Calculated properties

With PBEsol, we obtain for the (001) face of rutile ZnF2 (6.3 Å film) a calculated band-gap energy of 3.74 eV. In the lab, bulk ZnF2 (P42/mnm) shows a band gap of 7.0 eV.
Calculations on Cs2AgInCl6 double perovskite (space group Fm-3m) with LDA yield a longitudinal acoustic velocity (polycrystalline average) of 3.763 km/s, a transverse acoustic velocity vT in polycrystalline form of 1.905 km/s and a ΘD (elastic) of 211.9 K.
With HSEsol, we obtain for a freestanding sheet of PbSnI2Br2 an ionization energy of 6.85 eV.
Calculations on ordered Zr0.5Ti0.5Se2 (space group P2/m) with PBE+D3(BJ) yield an atomic volume of 22.3 A^3/atom. Experimentally, it has a volume of 23.13 Å³/atom (diffraction).